Calculated properties

- Cr$_{4}$InTe$_{8}$ in F-43m, all spins aligned parallel: MS-PBEl mean atomic volume 29.3 Å^3/atom
- TiIr$_{7}$ in Fm-3m: PET-OMat-S (machine-learned potential) mean atomic volume 14.5 Å^3/atom
- SeO2Cl2 in Fdd2: vdW-DF2 mean atomic volume 23.4 Å^3/atom
- Na$_{2}$AgAuTe$_{2}$ in P-6m2: DFT-PBEsol mean atomic volume 25.9 Å^3/atom
- NiAs-type MgTe in P6$_{3}$/mmc, under biaxial strain of +4.5% in the (0001) plane: M06-SX mean atomic volume 27.7 Å^3/atom [measured: unstrained MgTe (P63mc): volume = 33.00 Å³/atom (diffraction)]
- TiRu$_{2}$Ni$_{3}$Al$_{4}$ in P4mm: SevenNet-0 (machine-learned potential) mean atomic volume 13.0 Å^3/atom
- Y$_{5}$O$_{7}$ in C2/m, uniaxial strain ε = +1.5% along [010]: DFT-r2SCAN mean atomic volume 13.8 Å^3/atom
- Fe$_{2}$Pd$_{5}$ in C2/c, uniaxial strain ε = -2.4% along [010]: DFT-PBEsol mean atomic volume 13.8 Å^3/atom
- CsNa$_{2}$As in R3m: mBEEF mean atomic volume 37.0 Å^3/atom
- SrMg$_{6}$Al$_{2}$ in P4/mmm, under biaxial strain of +0.75% in the (001) plane: TM mean atomic volume 23.8 Å^3/atom
- RbCuF$_{6}$ in R-3: DFT (LDA) mean atomic volume 12.4 Å^3/atom
- In$_{2}$CuTiS$_{4}$ in Amm2: MACE-MPA-0 (machine-learned potential) mean atomic volume 23.9 Å^3/atom